Calculated properties

- orthorhombic SnSeS [Imma], (110) surface, 5.3 Å film: DFT (LDA) theoretical energy band gap 0.8 eV; vs observed: SnSeS (alloy, P-3m1): band gap 1.59 eV (nanostructure, diffuse reflectance)
- trigonal Ga2AlN2As [P3m1], O_N (next to 1 Al and 3 Ga), 12.5% O: DFT-PBEsol (remark: doubtful) electronic density of states near the Fermi level (within about 0.4 eV) 0.197 states/eV per atom
- orthorhombic AlSc2N3 [Immm], (001) surface, 4.6 Å film: PET-MAD-S 1.6 (machine-learned potential) surface energy σ 3.3 J m⁻²
- SrCaGe [Pnma]: DFT-PBEsol enthalpy of formation -0.6 eV atom⁻¹
- rhombohedral Ti2Mo2C3 [R3m], neutral V_Ti (site 2 of 2), 28-atom cell: DFT-PBEsol average outward displacement of the defect's nearest neighbors -0.047 Å, maximum change in position of a host atom 0.094 Å
- TiSi [Cmmm], (010) surface, 12.6 Å film: DFT-PBE nearest-neighbor distance averaged over all atoms 2.641 Å, geometric slab thickness excluding atomic radii 10.61 Å, minimum nearest-neighbour distance 2.640 Å
- orthorhombic TaW2MoSe8 [Pmm2], neutral V_W (site 2 of 2), 24-atom cell, from the pure elements: PET-OMat-S (machine-learned potential) (remark: doubtful: it includes the strain energy of another functional's geometry) formation energy E_f 4.3 eV
- tetragonal HfGeZr2S8 [P-42m], neutral V_Zr, 24-atom cell, from the pure elements: DFT-PBE formation energy E_f 7.3 eV
- ZrTiSeS2O3, two-dimensional crystal: DFT-PBEsol E_vac − E_VBM 5.0 eV
- trigonal TaMo7N8 [P3m1], neutral V_N (site 4 of 4), 32-atom cell, from the pure elements: PET-MAD-S 1.6 (machine-learned potential) formation energy E_f 2.2 eV
- alpha-pentatantalum trisilicide [I4/mcm]: DFT-PBE electronic density of states near the Fermi level (within about 0.4 eV) 0.374 states/eV per atom
- cubic Al4Sb3As [P-43m]: DFT-r2SCAN directionally averaged hole effective mass (harmonic mean) 0.207 m0, polycrystalline shear modulus in the Voigt-Reuss-Hill approximation 34.89 GPa, Hill-averaged Young's modulus 87.65 GPa, highest Γ-point phonon frequency of the simulation cell 357.9 cm-1, AlAs–AlSb mixing energy (F-43m endmembers as reference) 27.52 meV atom⁻¹, Hill-averaged Poisson ratio 0.256
- rhombohedral Sb2Te3 (antimony telluride) [R-3m], two-dimensional crystal, 2 layers: DFT-HSE06 theoretical energy band gap 0.6 eV; vs observed: bulk Sb2Te3 (R-3m): band gap 0.3 eV (300 K)
- orthorhombic WMoSe4 [Pmma], two-dimensional crystal, 2 layers: HSE06@PBE E_vac − E_VBM 5.2 eV
- trigonal CdMg4ZnSe6 [P3m1]: DFT (LDA) conduction-band effective mass 0.14 m0
- trigonal ScGe2SbTe5 [P3m1], neutral V_Sb, 36-atom cell: r2SCAN+rVV10 theoretical max. energy gap near EF 0.638 eV, theoretical electronic gap between occupied and empty levels 0.000 eV